Formula & Symmetry & Case & Method & Remark & Result & lab value \\
\hline
beta-ZrNCl & - & -4.5% biaxial strain in the (0001) plane & r2SCAN+D3(BJ) & - & calculated band gap E_g 2.1 eV & unstrained ZrNCl (R-3m): band gap = 2.5 eV \\
NiSbTe4 & P2/m & +0.8% biaxial strain in the (010) plane & PBE+D3(BJ) & - & average DOS within approximately ±0.2 eV of the Fermi level 0.593 states/eV per atom; strain energy 1.094 meV/atom; mean in-plane normal stress in the tension-positive convention 0.824 GPa & - \\
ZrVN2 & P4/mmm & on the lattice of ZrTiN2 & PBE & - & polycrystalline longitudinal sound velocity 7.804 km/s; speed of sound (shear waves, polycrystal) 4.565 km/s; θ_D from elastic constants 677.2 K & - \\
4H-SiC & P63mc & started as P63mc (form 1) & HSE06 & - & calculated band gap E_g 3.2 eV & band gap = 3.3 eV (4H, indirect) \\
GeS & - & two-dimensional crystal & HSE06@PBE & - & calculated band gap E_g 2.5 eV & - \\
PtNiAl2 & Pmn21 & - & MACE-MPA-0 (machine-learned potential) & - & volume per atom 14 Å³ per atom & - \\
tetragonal HfO2 & - & +4.5% biaxial strain in the (001) plane & rev-vdW-DF2 & doubtful & hole effective mass (harmonic mean over directions) 1.263 m₀ & - \\
VN & P63/mmc & -1% biaxial strain in the (0001) plane & PET-OMat-S (machine-learned potential) & - & strain energy 3.754 meV/atom; mean in-plane normal stress in the tension-positive convention -7.163 GPa & - \\